DFT results

ordered AlAs0.5Sb0.5 in P3m1 (at the lattice parameters of Ga2AsSb) was studied in PBEsol, where its calculated band gap Eg equals 0.55 eV.
A 2D sheet of ordered PbS0.5Se0.5 was studied in PBEsol (remark: doubtful), where its electron affinity (EA) equals 3.17 eV.
Within r²SCAN, CaCu2O4 in I41/a is found to have a V/N of 11.0 Å3/atom.
Cd3SSe2 in Cm was studied in HSE06@PBE, where its calculated band gap Eg equals 1.38 eV.
Ti4Co5Pt in P4/mmm (under biaxial strain of +3% in the (001) plane) was studied in PBE, where its V/N equals 13.5 Å3/atom.
Within PBEsol, MoCo2 in Fd-3m (under biaxial strain of +2.4% in the (001) plane, other dimensions fixed) (remark: doubtful) is found to have an E_strain of 22.66 meV/atom.
Within r²SCAN, Sr2HfMnO6 in I4/m (remark: doubtful: it includes the strain energy of another functional's geometry) is found to have an enthalpy of formation of -3.19 eV per atom.
PtSSe in P3m1 (P3m1 atomic arrangement with 20% mixed pairs) was studied in PBE+D3(BJ), where its V/N equals 18.5 Å3/atom.
ordered SrHf0.5Ti0.5O3 in P4/mmm (under biaxial strain of +1.5% in the (001) plane) was studied in PBE, where its V/N equals 13.5 Å3/atom.
Within PBE, ordered PbS0.6Te0.4 in R-3m (under biaxial strain of +1.6% in the (0001) plane) is found to have an average electron effective mass of 0.13 m0.
Within r²SCAN, Ru3Pt in Pmm2 (+0.8% uniaxial strain along [010]) is found to have a D(E) averaged from about 0.2 eV below to about 0.2 eV above EF of 1.073 states/eV per atom, a mean Fermi velocity ⟨vF⟩ of 3.917 10⁵ m/s, an E_strain of 1.190 meV/atom and a uniaxial stress σ (positive in tension) of 3.619 GPa.
ordered Mg0.125Zn0.875S in P3m1 (under biaxial strain of +3% in the (0001) plane) was studied in PBE, where its a-axis length equals 7.974 Å, its lattice parameter c equals 6.220 Å, its ρ_calc equals 3.580 g cm⁻³, its average nearest-neighbor distance ⟨dNN⟩ equals 2.379 Å, its shortest S–neighbor distance in the first coordination shell equals 2.366 Å and its distance from sulfur to the furthest atom in its first coordination sphere equals 2.474 Å.
Sr2TiRuO6 in I4/m was studied in PBEsol, where its D(E) averaged from about 0.2 eV below to about 0.2 eV above EF equals 0.288 states/eV per atom, its spin polarisation in the vicinity of the Fermi level equals -48.68 % and its maximum local spin moment equals 1.319 μ_B.
Within PBEsol, CaMg9Co2 in P6/mmm (under uniaxial strain of +0.8% in the [1-100] direction) is found to have an a-axis length of 8.832 Å, a lattice parameter c of 3.941 Å, a ρ_calc of 2.362 g cm⁻³, an average nearest-neighbor distance ⟨dNN⟩ of 2.717 Å, a shortest Mg–neighbor distance in the first coordination shell of 2.541 Å and a distance from magnesium to the furthest atom in its first coordination sphere of 3.278 Å.
Ba2SnRuO6 in P4/mmm was studied in WC (remark: doubtful), where its maximum local spin moment equals 1.154 μ_B.
Within PBE, a 2D sheet of FeNbS4 (remark: not the ground state) is found to have a D(E) averaged from about 0.4 eV below to about 0.4 eV above EF of 0.608 states/eV per atom and a maximum local spin moment of 1.011 μ_B.
Within PBEsol, Mn3Co3AsP2 in P-6 is found to have a ρ_calc of 7.809 g cm⁻³, an average nearest-neighbor distance ⟨dNN⟩ of 2.274 Å, an a-axis length of 5.871 Å, a lattice parameter c of 3.409 Å and an average Co-site bond length (4 nearest neighbors) of 2.246 Å.
Within MACE-MPA-0 (machine-learned potential), Co3Pd3Sn2 in R3m (remark: without LO-TO splitting) is found to have a highest phonon wavenumber at q = 0 (without LO–TO splitting) of 202 cm⁻¹.
Within MS2, ordered Sn0.5Si1.5Ge3Pb in P31m (under biaxial strain of -2.4% in the (0001) plane) is found to have a mean biaxial stress (tension positive) of -3.166 GPa.
InGa2NAs2 in P3m1 was studied in PBE+D3(BJ), where its D(E) averaged from about 0.2 eV below to about 0.2 eV above EF equals 0.123 states/eV per atom.
ordered Ga0.25Al0.75As0.25Sb0.75 in Cm was studied in PET-MAD-S 1.6 (machine-learned potential), where its enthalpy of formation equals -0.31 eV per atom.
Mn2PtPd5 in P4/mmm (at the lattice parameters of Mn2PtNi5) was studied in rSCAN, where its D(E) averaged from about 0.2 eV below to about 0.2 eV above EF equals 0.705 states/eV per atom, its spin polarisation in the vicinity of the Fermi level equals -4.40 % and its maximum local spin moment equals 3.777 μ_B.
Within PBE0@PBE, In2GaP3 in Imm2 (applied [010]–[001] shear of +2.25%) is found to have a calculated band gap Eg of 2.22 eV.
Within PBEsol, Be2Zn3S3Se2 in R3m (remark: without LO-TO splitting) is found to have a highest phonon wavenumber at q = 0 (without LO–TO splitting) of 558 cm⁻¹.
Within PBE, PdIr3GeSi in Pmma (at p = 3 GPa) is found to have a distance from germanium to the furthest atom in its first coordination sphere of 2.803 Å and a ΔV/V of -1.315 %.
Within r²SCAN, rock-salt TiN in Fm-3m is found to have a V/N of 9.5 Å3/atom. In the lab, it shows a volume of 9.51 Å³/atom (diffraction).
Zr3AlN in Cmcm was studied in PBEsol, where its D(E) averaged from about 0.2 eV below to about 0.2 eV above EF equals 0.607 states/eV per atom.
WTiO4 in Pmn21 was studied in PBE, where its distance from oxygen to the furthest atom in its first coordination sphere equals 2.085 Å.
Within LDA, ordered AlP0.375As0.625 in Amm2 (at the lattice parameters of Ga8P3As5) is found to have a directionally averaged hole effective mass (harmonic mean) of 0.299 m0.
In6P3As2Sb in P-4m2 was studied in PBEsol, where its a-axis length equals 4.284 Å, its lattice parameter c equals 18.16 Å, its ρ_calc equals 5.249 g cm⁻³, its average nearest-neighbor distance ⟨dNN⟩ equals 2.599 Å, its shortest In–neighbor distance in the first coordination shell equals 2.573 Å and its distance from indium to the furthest atom in its first coordination sphere equals 2.765 Å.
Within RPBE, Ni2Zn3Si in Fd-3m (at 6 GPa) (remark: doubtful) is found to have a D(E) averaged from about 0.4 eV below to about 0.4 eV above EF of 0.304 states/eV per atom.
SnSeN2S in I-4m2 was studied in PBE, where its V/N equals 16.4 Å3/atom.